Relaxed structures from a DFT study of interstitial Fe in CdSe (P63mc)

They can include metastable forms and reference structures, such as a clean host or a free molecule. Learned potentials proposed many of the starting structures, and made any amorphous part.

A periodic cell (Cd24FeSe24, net moment 2 μB), relaxed in HSE06:
49
Lattice="8.6326 0 -7.0431 -4.3163 7.476 -7.0431 4.3163 7.476 7.0431" pbc="T T T"
Fe 4.364 7.499 -11.48
Se 4.303 4.963 -7.868
Se 2.13 8.71 -7.873
Se 6.47 8.714 -7.863
Cd 2.144 6.22 -7.008
Cd 6.449 6.215 -7.003
Cd 4.298 9.939 -7.012
Se 8.646 2.511 -4.494
Se -2.123 6.248 -4.507
Se 6.499 13.722 -4.489
Se 4.31 2.526 -4.426
Se 6.478 6.231 -4.376
Se 2.157 6.253 -4.38
Se 0.044 9.989 -4.43
Se 4.343 9.982 -4.383
Se 8.644 9.958 -4.416
Cd 0.037 4.962 -3.516
Cd 4.311 4.999 -3.516
Cd 8.649 5.031 -3.505
Cd 2.181 8.745 -3.517
Cd 6.497 8.727 -3.52
Cd 4.315 12.468 -3.53
Cd 6.381 1.32 -3.436
Cd -2.023 8.81 -3.416
Cd 8.668 12.358 -3.428
Se 2.13 1.236 -0.955
Se -0.005 12.45 -0.956
Se 8.609 4.933 -0.888
Se -0.046 4.996 -0.897
Se 4.286 4.962 -0.882
Se 2.137 8.724 -0.883
Se 6.477 8.704 -0.885
Se 10.779 8.693 -0.949
Se 4.342 12.453 -0.908
Cd -0.028 2.492 -0.123
Cd 2.13 6.222 -0.051
Cd 6.454 6.207 -0.053
Cd 10.774 6.197 -0.116
Cd 4.312 9.954 -0.058
Cd 2.163 13.69 -0.138
Cd 4.252 2.469 -0.024
Cd 8.649 9.92 -0.019
Cd 0.002 9.999 -0.007
Se 2.16 6.216 2.594
Se 6.512 6.243 2.591
Se 4.316 9.986 2.588
Cd 4.344 5.013 3.441
Cd 2.181 8.708 3.45
Cd 6.472 8.736 3.443

A periodic cell (Cd24FeSe24, charge +4), relaxed in HSE06:
49
Lattice="8.6326 0 -7.0431 -4.3163 7.476 -7.0431 4.3163 7.476 7.0431" pbc="T T T"
Cd 4.249 4.974 -10.465
Se 6.32 8.888 -8.01
Se 4.223 4.973 -7.854
Se 2.164 8.752 -7.841
Cd 2.05 6.242 -7.073
Cd 6.152 6.467 -7.068
Cd 8.532 9.999 -7.082
Cd 4.195 9.985 -6.772
Cd 6.427 13.833 -6.752
Fe 8.539 5.074 -5.14
Se -2.286 6.209 -4.464
Se 8.589 10.033 -4.46
Se 4.293 2.48 -4.412
Se 8.604 2.895 -4.421
Se 6.688 6.131 -4.424
Se 2.165 6.257 -4.398
Se -0.032 10 -4.431
Cd -0.045 4.937 -4.214
Se 4.321 9.933 -4.203
Se 6.488 13.85 -4.184
Cd 4.278 4.921 -3.596
Cd -2.038 8.615 -3.582
Cd 0.157 12.443 -3.571
Cd 2.148 1.264 -3.492
Cd 2.099 8.734 -3.488
Cd 6.553 8.771 -3.481
Cd 10.661 8.803 -3.52
Cd 4.318 12.487 -3.473
Cd 6.405 1.397 -3.384
Cd 9.949 4.338 -2.52
Se 4.329 4.944 -0.961
Se -0.27 12.474 -0.971
Se 2.149 1.22 -0.864
Se 6.452 8.743 -0.883
Se 10.723 8.706 -0.897
Se 2.051 8.756 -0.86
Se 4.194 12.459 -0.814
Se 8.622 5.014 -0.499
Se -0.123 5.051 -0.348
Cd -0.031 2.345 -0.152
Cd 2.284 6.287 -0.227
Cd 4.267 9.938 -0.065
Cd 1.973 13.655 -0.096
Cd 4.302 2.473 -0.024
Cd 6.355 6.304 -0.026
Cd 8.597 9.954 0.014
Se 1.846 6.125 2.562
Se 6.492 6.277 2.614
Se 4.26 9.846 2.614

A periodic cell (Cd24FeSe24, charge +4, net moment 4 μB), relaxed in HSE06 with forces of up to 0.16 eV/Å left:
49
Lattice="8.6326 0 -7.0431 -4.3163 7.476 -7.0431 4.3163 7.476 7.0431" pbc="T T T"
Cd 4.265 4.965 -10.476
Se 6.325 8.878 -8.002
Se 4.216 4.984 -7.865
Se 2.14 8.754 -7.847
Cd 2.052 6.247 -7.057
Cd 6.2 6.444 -7.056
Cd 8.539 9.993 -7.057
Cd 4.293 2.501 -7.006
Cd 4.201 9.976 -6.782
Cd 6.437 13.835 -6.773
Fe 8.527 5.066 -5.209
Se -2.279 6.204 -4.469
Se 4.301 2.493 -4.387
Se 8.648 2.737 -4.387
Se 6.556 6.193 -4.407
Se 2.153 6.261 -4.39
Se -0.039 10 -4.411
Se 8.594 10.015 -4.436
Se 4.314 9.943 -4.203
Se 6.489 13.836 -4.192
Cd -0.048 4.942 -4.042
Cd 4.294 4.959 -3.586
Cd -2.088 8.62 -3.59
Cd 0.136 12.478 -3.593
Cd 2.148 1.268 -3.503
Cd 2.091 8.732 -3.478
Cd 6.539 8.724 -3.491
Cd 10.679 8.752 -3.509
Cd 4.32 12.492 -3.475
Cd 6.459 1.402 -3.41
Cd 9.939 4.34 -2.569
Se -0.256 12.462 -0.972
Se 2.13 1.224 -0.875
Se 4.316 4.944 -0.942
Se 10.724 8.717 -0.878
Se 6.452 8.758 -0.878
Se 2.055 8.749 -0.849
Se 4.195 12.458 -0.825
Se -0.129 5.055 -0.611
Se 8.621 5.007 -0.517
Cd 2.232 6.255 -0.207
Cd -0.032 2.416 -0.147
Cd 1.975 13.665 -0.094
Cd 4.275 2.483 0
Cd 6.354 6.307 -0.035
Cd 4.265 9.942 -0.042
Se 1.978 6.159 2.594
Se 6.509 6.278 2.608
Se 4.254 9.864 2.628

A periodic cell (Cd24FeSe24, charge +4, net moment 4 μB), relaxed in HSE06:
49
Lattice="8.6326 0 -7.0431 -4.3163 7.476 -7.0431 4.3163 7.476 7.0431" pbc="T T T"
Fe 4.321 7.479 -12.204
Se 4.315 4.957 -7.874
Se 2.144 8.727 -7.872
Se 6.496 8.736 -7.872
Cd 2.188 6.248 -7.034
Cd 6.443 6.25 -7.039
Cd 4.319 9.942 -7.036
Se 8.628 2.292 -4.483
Se -2.328 6.335 -4.478
Se 6.655 13.804 -4.483
Se 4.238 2.533 -4.413
Se 6.443 6.184 -4.422
Se 2.143 6.283 -4.415
Se 8.642 9.876 -4.405
Se 0.081 10.014 -4.409
Se 4.379 9.961 -4.415
Cd 0.166 4.905 -3.484
Cd 4.264 5.011 -3.505
Cd 8.626 5.167 -3.481
Cd 6.477 8.658 -3.505
Cd 2.211 8.752 -3.505
Cd 4.152 12.356 -3.478
Cd 0.046 12.484 -3.515
Cd 6.27 1.344 -3.387
Cd -1.959 8.844 -3.389
Cd 8.634 12.235 -3.394
Se 2.141 1.256 -0.862
Se 8.563 4.929 -0.897
Se 4.302 4.985 -0.89
Se -0.021 5.073 -0.896
Se 2.169 8.73 -0.884
Se 6.473 8.708 -0.887
Se 10.795 8.701 -0.857
Se 4.399 12.432 -0.89
Se 0.016 12.472 -0.852
Cd -0.009 2.591 -0.206
Cd 10.716 6.163 -0.204
Cd 2.252 13.677 -0.205
Cd 4.309 2.525 0.008
Cd 6.442 6.239 -0.009
Cd 2.189 6.256 -0.019
Cd 4.331 9.94 -0.011
Cd 8.622 9.935 0.008
Cd 0.046 9.97 0.014
Se 2.185 6.176 2.621
Se 6.501 6.275 2.629
Se 4.258 9.977 2.626
Cd 2.164 8.645 3.524
Cd 6.419 8.745 3.517

A periodic cell (Cd24FeSe24, charge +3, net moment 5 μB), relaxed in DD-RSH-CAM with forces of up to 0.10 eV/Å left:
49
Lattice="8.6326 0 -7.0431 -4.3163 7.476 -7.0431 4.3163 7.476 7.0431" pbc="T T T"
Cd 4.253 4.968 -10.463
Se 6.326 8.896 -8.017
Se 4.185 4.983 -7.848
Se 2.136 8.736 -7.845
Cd 6.17 6.446 -7.114
Cd 8.534 10 -7.06
Cd 2.012 6.239 -7.012
Cd -0.033 9.943 -7.036
Cd 4.183 9.977 -6.811
Cd 6.434 13.803 -6.795
Fe 8.519 5.078 -5.246
Se 4.298 2.496 -4.401
Se 8.637 2.729 -4.435
Se -2.248 6.167 -4.421
Se 6.56 6.227 -4.448
Se -0.059 10.009 -4.395
Se 8.586 10.017 -4.434
Se 2.139 6.277 -4.343
Se 4.297 9.955 -4.234
Se 6.495 13.832 -4.219
Cd -0.024 4.966 -3.742
Cd 4.292 4.961 -3.597
Cd -2.113 8.605 -3.61
Cd 0.164 12.491 -3.6
Cd 2.159 1.26 -3.501
Cd 2.092 8.766 -3.455
Cd 6.508 8.772 -3.482
Cd 10.677 8.766 -3.522
Cd 4.334 12.49 -3.485
Cd 6.424 1.378 -3.404
Cd 9.98 4.284 -2.594
Se 4.331 4.932 -0.953
Se -0.232 12.471 -0.975
Se 2.149 1.193 -0.862
Se 10.706 8.7 -0.892
Se 6.423 8.763 -0.869
Se 2.077 8.776 -0.821
Se 4.199 12.462 -0.842
Se -0.122 5.045 -0.678
Se 8.628 5 -0.587
Cd -0.035 2.365 -0.197
Cd 2.266 6.276 -0.241
Cd 6.368 6.304 -0.057
Cd 4.273 9.988 0.025
Cd 8.583 9.962 0.02
Cd 2.001 13.634 -0.048
Se 1.993 6.151 2.564
Se 6.527 6.282 2.584
Se 4.267 9.911 2.695

A periodic cell (Cd24FeSe24, charge +2, net moment 4 μB), relaxed in DD-RSH-CAM:
49
Lattice="8.6326 0 -7.0431 -4.3163 7.476 -7.0431 4.3163 7.476 7.0431" pbc="T T T"
Fe 4.276 7.493 -9.498
Se 6.284 8.627 -8.077
Se 4.253 5.159 -8.023
Se 2.254 8.657 -8.03
Cd -2.238 6.223 -6.954
Cd 2.033 6.204 -6.957
Cd 6.502 6.173 -6.972
Cd 4.279 10.069 -6.98
Cd 8.636 2.478 -6.949
Se 4.078 2.663 -4.489
Se 8.599 9.742 -4.494
Se 0.203 10.111 -4.487
Se 6.482 6.175 -4.362
Se 4.376 10.068 -4.369
Se 8.628 2.408 -4.261
Se -2.287 6.294 -4.266
Se 2.062 6.293 -4.35
Se 6.609 13.85 -4.228
Cd 6.179 1.515 -3.663
Cd -1.881 8.884 -3.715
Cd 8.62 12.138 -3.658
Cd 4.248 5.108 -3.494
Cd 6.409 8.654 -3.491
Cd 2.258 8.767 -3.501
Cd 2.044 1.298 -3.445
Cd -0.064 5.01 -3.429
Cd 8.656 4.971 -3.421
Cd 10.802 8.656 -3.447
Cd 4.354 12.552 -3.422
Se 4.332 5.02 -0.869
Se 2.107 8.681 -0.877
Se 6.394 8.77 -0.868
Se 2.163 1.24 -0.8
Se 0.004 4.953 -0.797
Se 8.625 5.062 -0.785
Se 10.752 8.787 -0.8
Se -0.081 12.453 -0.803
Se 4.22 12.456 -0.796
Cd 4.343 2.522 -0.093
Cd -0.049 9.929 -0.098
Cd 8.548 10.031 -0.095
Cd 2.159 6.207 0.057
Cd 6.448 6.296 0.061
Cd 10.766 6.304 0.107
Cd 4.222 9.959 0.057
Se 2.165 6.185 2.699
Se 6.531 6.31 2.703
Se 4.224 10.019 2.699
Cd 4.378 5.084 3.593

A periodic cell (Cd24FeSe24, charge +1, net moment 3 μB), relaxed in DD-RSH-CAM with forces of up to 0.17 eV/Å left:
49
Lattice="8.6326 0 -7.0431 -4.3163 7.476 -7.0431 4.3163 7.476 7.0431" pbc="T T T"
Fe 4.35 7.414 -11.799
Se 4.304 4.975 -7.904
Se 2.142 8.721 -7.895
Se 6.482 8.726 -7.881
Cd 2.147 6.226 -7.05
Cd 6.455 6.223 -7.049
Cd 4.309 9.958 -7.049
Se 8.654 2.441 -4.429
Se 4.287 2.547 -4.435
Se 2.133 6.248 -4.412
Se 6.473 6.222 -4.412
Se -2.102 6.291 -4.434
Se 0.078 10.028 -4.432
Se 4.354 9.96 -4.413
Se 8.655 9.955 -4.417
Se 6.435 13.731 -4.421
Cd 6.344 1.309 -3.455
Cd 0.059 4.918 -3.506
Cd 4.296 5.027 -3.53
Cd 8.623 5.013 -3.519
Cd 2.195 8.732 -3.531
Cd 6.505 8.71 -3.532
Cd 4.25 12.412 -3.504
Cd 8.64 12.37 -3.467
Cd -1.978 8.824 -3.431
Se 2.148 1.25 -0.913
Se -0.023 4.992 -0.886
Se 4.302 4.983 -0.895
Se 8.614 4.958 -0.894
Se 2.147 8.713 -0.895
Se 6.473 8.71 -0.896
Se 10.783 8.708 -0.901
Se 4.323 12.444 -0.885
Se -0.004 12.462 -0.901
Cd -0.012 2.502 -0.078
Cd 10.764 6.209 -0.066
Cd 2.171 13.703 -0.086
Cd 4.287 2.497 -0.028
Cd 2.151 6.225 -0.03
Cd 6.461 6.221 -0.036
Cd 4.309 9.942 -0.04
Cd 8.629 9.944 -0.034
Cd 0.018 9.983 -0.014
Se 2.151 6.2 2.617
Se 6.503 6.259 2.611
Se 4.299 9.953 2.608
Cd 4.346 5.036 3.494
Cd 2.167 8.683 3.496
Cd 6.474 8.745 3.48

A periodic cell (Cd24FeSe24, net moment 2 μB), relaxed in DD-RSH-CAM:
49
Lattice="8.6326 0 -7.0431 -4.3163 7.476 -7.0431 4.3163 7.476 7.0431" pbc="T T T"
Fe 4.349 7.494 -11.525
Se 4.305 4.967 -7.899
Se 2.133 8.705 -7.902
Se 6.461 8.714 -7.894
Cd 2.149 6.216 -7.032
Cd 6.448 6.221 -7.026
Cd 4.292 9.939 -7.034
Se 8.654 2.527 -4.466
Se -2.11 6.247 -4.473
Se 6.479 13.706 -4.461
Se 4.28 2.54 -4.439
Se 6.477 6.229 -4.396
Se 2.162 6.258 -4.401
Se 8.649 9.921 -4.432
Se 0.076 10.011 -4.441
Se 4.348 9.977 -4.401
Cd 6.357 1.334 -3.469
Cd 0.056 4.962 -3.515
Cd 4.312 5.013 -3.519
Cd 8.648 5.045 -3.504
Cd 2.196 8.74 -3.519
Cd 6.487 8.717 -3.521
Cd -1.999 8.825 -3.451
Cd 8.667 12.325 -3.465
Cd 4.297 12.453 -3.523
Se 2.126 1.229 -0.924
Se 8.596 4.941 -0.887
Se -0.032 5.006 -0.896
Se 4.287 4.965 -0.887
Se 2.14 8.72 -0.887
Se 6.471 8.702 -0.888
Se 10.787 8.695 -0.918
Se 4.339 12.437 -0.901
Se -0.01 12.458 -0.925
Cd -0.022 2.514 -0.093
Cd 10.754 6.194 -0.082
Cd 2.176 13.678 -0.1
Cd 4.266 2.468 -0.038
Cd 2.139 6.226 -0.038
Cd 6.446 6.21 -0.04
Cd 4.31 9.944 -0.042
Cd 8.641 9.933 -0.036
Cd -0.009 9.986 -0.028
Se 2.17 6.219 2.607
Se 6.507 6.251 2.604
Se 4.314 9.981 2.603
Cd 4.348 5.024 3.474
Cd 2.19 8.702 3.481
Cd 6.464 8.734 3.474

A periodic cell (Cd24FeSe24, charge +4), relaxed in DD-RSH-CAM with forces of up to 0.11 eV/Å left:
49
Lattice="8.6326 0 -7.0431 -4.3163 7.476 -7.0431 4.3163 7.476 7.0431" pbc="T T T"
Se 6.327 8.906 -8.024
Se 4.178 5.004 -7.878
Se 2.121 8.751 -7.849
Cd 6.188 6.461 -7.091
Cd 8.536 10.013 -7.059
Cd 4.285 2.523 -7.01
Cd 2.016 6.255 -6.994
Cd 4.191 9.969 -6.805
Cd 6.449 13.819 -6.801
Fe 8.526 5.074 -5.294
Se 6.516 6.187 -4.458
Se 4.314 2.489 -4.387
Se 8.659 2.676 -4.419
Se -2.229 6.158 -4.432
Se -0.033 9.979 -4.394
Se 8.612 9.972 -4.426
Se 2.115 6.24 -4.339
Se 4.328 9.938 -4.217
Se 6.502 13.821 -4.211
Cd -0.049 4.944 -3.597
Cd 4.314 4.981 -3.598
Cd -2.156 8.617 -3.636
Cd 2.158 1.253 -3.513
Cd 2.098 8.729 -3.468
Cd 6.527 8.668 -3.506
Cd 10.704 8.663 -3.518
Cd 8.587 12.416 -3.458
Cd 4.336 12.482 -3.481
Cd 6.5 1.4 -3.422
Cd 9.89 4.314 -2.632
Se -0.224 12.482 -0.977
Se 2.124 1.22 -0.872
Se 4.318 4.951 -0.946
Se 10.716 8.724 -0.877
Se 6.43 8.788 -0.874
Se -0.136 5.089 -0.777
Se 2.089 8.794 -0.828
Se 4.197 12.479 -0.845
Se 8.611 5.016 -0.551
Cd -0.038 2.453 -0.157
Cd 2.223 6.275 -0.223
Cd 1.989 13.657 -0.054
Cd 4.262 2.487 0.017
Cd 6.356 6.328 -0.045
Cd 4.275 10.004 0.046
Se 2.047 6.134 2.565
Se 6.527 6.263 2.599
Se 4.263 9.909 2.702
Cd 4.412 5.021 3.401

A periodic cell (Cd24FeSe24, charge +4, net moment 4 μB), relaxed in DD-RSH-CAM:
49
Lattice="8.6326 0 -7.0431 -4.3163 7.476 -7.0431 4.3163 7.476 7.0431" pbc="T T T"
Se 6.322 8.925 -8.045
Se 4.166 4.998 -7.866
Se 2.138 8.744 -7.846
Cd 6.151 6.482 -7.141
Cd 8.54 10.015 -7.067
Cd 4.273 2.517 -7.02
Cd 2.007 6.254 -6.987
Cd 4.199 9.983 -6.802
Cd 6.458 13.823 -6.8
Fe 8.515 5.068 -5.261
Se 6.547 6.211 -4.476
Se 4.303 2.484 -4.394
Se 8.63 2.725 -4.444
Se -2.246 6.161 -4.421
Se -0.033 9.99 -4.404
Se 8.596 9.99 -4.442
Se 2.123 6.249 -4.325
Se 4.313 9.933 -4.219
Se 6.496 13.82 -4.216
Cd -0.044 4.946 -3.672
Cd 4.293 4.951 -3.596
Cd -2.111 8.611 -3.645
Cd 0.144 12.475 -3.611
Cd 2.162 1.248 -3.5
Cd 2.103 8.741 -3.456
Cd 6.537 8.733 -3.481
Cd 10.689 8.726 -3.526
Cd 4.337 12.478 -3.486
Cd 6.453 1.372 -3.417
Cd 8.58 12.418 -3.447
Cd 9.934 4.29 -2.577
Se 4.338 4.942 -0.952
Se -0.224 12.483 -0.977
Se 2.152 1.204 -0.862
Se 10.694 8.713 -0.894
Se 6.416 8.783 -0.865
Se 2.081 8.787 -0.824
Se 4.201 12.47 -0.846
Se -0.13 5.06 -0.691
Se 8.617 5.017 -0.543
Cd -0.039 2.374 -0.217
Cd 2.267 6.289 -0.248
Cd 4.283 2.486 0.01
Cd 6.357 6.331 -0.039
Cd 2.005 13.647 -0.044
Cd 4.267 10.009 0.051
Se 1.983 6.132 2.57
Se 6.525 6.269 2.597
Se 4.267 9.899 2.708

A periodic cell (Cd24FeSe24, charge +4, net moment 4 μB), relaxed in DD-RSH-CAM:
49
Lattice="8.6326 0 -7.0431 -4.3163 7.476 -7.0431 4.3163 7.476 7.0431" pbc="T T T"
Fe 4.366 7.461 -13.042
Se 4.423 4.891 -7.89
Se 2.014 8.678 -7.897
Se 6.484 8.852 -7.899
Cd 2.321 6.218 -7.046
Cd 6.424 6.383 -7.034
Cd 4.206 9.853 -7.044
Cd 8.651 10.07 -6.95
Cd 4.349 2.411 -6.93
Cd -0.113 9.954 -6.927
Se 8.617 2.23 -4.583
Se -2.337 6.363 -4.582
Se 6.747 13.828 -4.595
Se 6.429 6.162 -4.422
Se 2.172 6.318 -4.429
Se 4.413 9.936 -4.427
Se 4.202 2.497 -4.306
Se 8.669 9.88 -4.33
Se 0.076 10.052 -4.309
Cd 4.36 12.416 -3.655
Cd 8.601 4.948 -3.625
Cd 0.046 5.048 -3.637
Cd 4.25 5.003 -3.466
Cd 6.504 8.63 -3.474
Cd 2.234 8.781 -3.473
Cd 2.062 1.246 -3.393
Cd 6.343 1.293 -3.449
Cd 10.811 8.647 -3.405
Cd -2.027 8.81 -3.448
Cd 8.671 12.319 -3.446
Cd 0.059 12.53 -3.41
Se 8.367 4.815 -1.002
Se -0.023 5.3 -1.01
Se 4.624 12.306 -1.024
Se 4.181 4.936 -0.836
Se 6.539 8.637 -0.84
Se 2.165 8.844 -0.836
Se 1.922 1.14 -0.663
Se 10.925 8.616 -0.699
Se 0.03 12.688 -0.683
Cd -0.085 2.924 -0.161
Cd 10.437 6.005 -0.177
Cd 2.575 13.504 -0.177
Cd 6.332 6.175 0.055
Cd 2.179 6.376 0.066
Cd 4.419 9.878 0.068
Se 2.167 6.178 2.706
Se 6.533 6.266 2.7
Se 4.26 10.003 2.705

A periodic cell (Cd24FeSe24, charge +2, net moment 4 μB), relaxed in HSE06:
49
Lattice="8.6326 0 -7.0431 -4.3163 7.476 -7.0431 4.3163 7.476 7.0431" pbc="T T T"
Fe 4.282 7.496 -9.504
Se 6.26 8.615 -8.067
Se 4.255 5.164 -8.022
Se 2.264 8.658 -8.024
Cd 8.633 2.475 -6.952
Cd -2.244 6.22 -6.959
Cd 2.021 6.199 -6.955
Cd 6.509 6.168 -6.968
Cd 4.279 10.081 -6.976
Se 4.095 2.655 -4.482
Se 8.595 9.76 -4.493
Se 0.189 10.101 -4.484
Se 6.479 6.181 -4.361
Se 2.067 6.296 -4.351
Se 4.373 10.067 -4.369
Se 8.629 2.419 -4.261
Se -2.275 6.292 -4.27
Se 6.609 13.847 -4.225
Cd 6.192 1.508 -3.65
Cd -1.892 8.879 -3.704
Cd 8.625 12.151 -3.651
Cd 2.047 1.296 -3.451
Cd 4.249 5.105 -3.49
Cd 6.409 8.66 -3.489
Cd 10.799 8.658 -3.455
Cd 2.255 8.772 -3.497
Cd -0.063 5.013 -3.435
Cd 8.655 4.973 -3.425
Cd 4.362 12.553 -3.43
Se 4.334 5.021 -0.865
Se 2.102 8.681 -0.873
Se 6.393 8.77 -0.865
Se 2.16 1.237 -0.804
Se 0.005 4.952 -0.803
Se 8.629 5.066 -0.789
Se 10.752 8.783 -0.808
Se -0.084 12.451 -0.812
Se 4.216 12.454 -0.804
Cd 4.341 2.521 -0.09
Cd -0.061 9.925 -0.1
Cd 8.55 10.028 -0.091
Cd 2.16 6.206 0.057
Cd 6.452 6.296 0.063
Cd 10.773 6.305 0.11
Cd 4.22 9.958 0.058
Se 2.165 6.187 2.696
Se 6.532 6.307 2.702
Se 4.227 10.018 2.697
Cd 4.378 5.082 3.585

A periodic cell (Cd24FeSe24, charge +2, net moment 4 μB), relaxed in HSE06:
49
Lattice="8.6326 0 -7.0431 -4.3163 7.476 -7.0431 4.3163 7.476 7.0431" pbc="T T T"
Fe 4.323 7.514 -11.824
Se 4.284 5.001 -7.854
Se 2.126 8.77 -7.858
Se 6.464 8.753 -7.859
Cd 2.132 6.273 -7.034
Cd 6.445 6.253 -7.035
Cd 4.298 9.997 -7.031
Se 8.642 2.437 -4.431
Se 4.258 2.572 -4.418
Se 6.464 6.228 -4.403
Se -2.235 6.312 -4.425
Se 2.135 6.311 -4.402
Se 8.641 9.936 -4.419
Se 0.072 10.043 -4.42
Se 4.372 10.012 -4.401
Se 6.563 13.797 -4.429
Cd 2.128 1.3 -3.542
Cd 0.141 4.931 -3.471
Cd 4.279 5.052 -3.516
Cd 8.645 5.153 -3.473
Cd 6.49 8.712 -3.514
Cd 2.211 8.791 -3.51
Cd 4.19 12.431 -3.466
Cd 6.298 1.398 -3.389
Cd -1.958 8.859 -3.384
Cd 8.635 12.285 -3.381
Se 2.135 1.284 -0.897
Se -0.035 5.034 -0.875
Se 4.289 5.019 -0.889
Se 8.603 4.994 -0.873
Se 6.45 8.745 -0.888
Se 10.756 8.748 -0.9
Se 2.137 8.753 -0.885
Se -0.011 12.484 -0.902
Se 4.32 12.488 -0.867
Cd -0.035 2.534 -0.124
Cd 10.765 6.246 -0.119
Cd 2.152 13.732 -0.117
Cd 4.264 2.549 -0.011
Cd 2.146 6.267 -0.032
Cd 6.439 6.261 -0.039
Cd 0.008 10.007 -0.011
Cd 4.294 9.976 -0.032
Cd 8.595 9.96 -0.009
Se 2.18 6.223 2.613
Se 6.507 6.302 2.609
Se 4.281 10 2.615
Cd 4.365 5.05 3.496
Cd 2.167 8.705 3.497

A periodic cell (Cd24FeSe24, charge +2, net moment 4 μB), relaxed in DD-RSH-CAM with forces of up to 0.12 eV/Å left:
49
Lattice="8.6326 0 -7.0431 -4.3163 7.476 -7.0431 4.3163 7.476 7.0431" pbc="T T T"
Fe 4.274 7.491 -9.389
Se 4.264 5.16 -8.029
Se 6.292 8.638 -8.046
Se 2.26 8.669 -8.027
Cd 2.033 6.206 -6.968
Cd 6.512 6.181 -6.971
Cd 4.285 10.079 -6.971
Cd 8.639 2.483 -6.933
Cd -2.236 6.218 -6.936
Se 4.092 2.649 -4.485
Se 8.61 9.758 -4.491
Se 0.188 10.109 -4.483
Se 6.488 6.181 -4.363
Se 2.068 6.282 -4.361
Se 4.366 10.064 -4.364
Se -2.272 6.292 -4.253
Se 8.633 2.418 -4.248
Se 6.57 13.825 -4.231
Cd 6.197 1.482 -3.677
Cd -1.893 8.879 -3.693
Cd 8.609 12.165 -3.683
Cd 4.255 5.1 -3.509
Cd 6.416 8.663 -3.508
Cd 2.248 8.761 -3.518
Cd 2.047 1.291 -3.447
Cd -0.057 5 -3.438
Cd 8.664 4.979 -3.433
Cd 10.81 8.662 -3.447
Cd 4.332 12.549 -3.432
Se 4.332 5.023 -0.882
Se 2.107 8.68 -0.891
Se 6.391 8.77 -0.881
Se 2.153 1.232 -0.802
Se 0.007 4.951 -0.804
Se 8.623 5.065 -0.796
Se 10.762 8.783 -0.801
Se -0.082 12.465 -0.802
Se 4.216 12.459 -0.802
Cd 4.308 2.539 -0.084
Cd -0.029 9.943 -0.093
Cd 8.549 9.996 -0.087
Cd 2.161 6.208 0.046
Cd 4.22 9.96 0.045
Cd 6.45 6.297 0.051
Cd 10.755 6.301 0.119
Se 2.167 6.197 2.688
Se 6.514 6.307 2.691
Se 4.235 10.013 2.686
Cd 4.369 5.086 3.596

A periodic cell (Cd24FeSe24, charge +1, atomic moments summing to 2.9 μB), relaxed in r2SCAN+rVV10 with forces of up to 0.21 eV/Å left:
49
Lattice="8.6326 0 -7.0431 -4.3163 7.476 -7.0431 4.3163 7.476 7.0431" pbc="T T T"
Fe 4.351 7.398 -11.77
Se 4.302 4.973 -7.905
Se 2.139 8.72 -7.889
Se 6.479 8.725 -7.877
Cd 2.146 6.222 -7.052
Cd 6.453 6.222 -7.052
Cd 4.304 9.96 -7.052
Se 8.655 2.404 -4.439
Se 4.291 2.552 -4.435
Se 6.476 6.218 -4.415
Se -2.106 6.318 -4.446
Se 2.128 6.252 -4.414
Se 0.076 10.028 -4.434
Se 4.361 9.961 -4.415
Se 8.656 9.965 -4.415
Se 6.448 13.752 -4.431
Cd 2.162 1.273 -3.56
Cd 0.056 4.917 -3.506
Cd 4.295 5.031 -3.53
Cd 8.624 4.993 -3.524
Cd 2.198 8.736 -3.531
Cd 6.51 8.708 -3.532
Cd 4.258 12.412 -3.504
Cd 8.645 12.387 -3.469
Cd 6.348 1.311 -3.448
Cd -1.981 8.825 -3.426
Se 2.152 1.255 -0.919
Se -0.022 4.987 -0.883
Se 4.301 4.985 -0.895
Se 8.619 4.962 -0.894
Se 2.147 8.712 -0.896
Se 6.469 8.707 -0.897
Se 10.775 8.713 -0.906
Se 4.314 12.448 -0.882
Se -0.007 12.451 -0.908
Cd -0.015 2.488 -0.079
Cd 10.776 6.217 -0.069
Cd 2.154 13.711 -0.087
Cd 4.286 2.5 -0.028
Cd 2.15 6.226 -0.025
Cd 6.46 6.22 -0.033
Cd 4.308 9.94 -0.038
Cd 8.622 9.943 -0.033
Cd 0.018 9.978 -0.011
Se 2.151 6.195 2.62
Se 6.511 6.262 2.613
Se 4.297 9.949 2.608
Cd 4.351 5.036 3.496
Cd 2.163 8.683 3.497
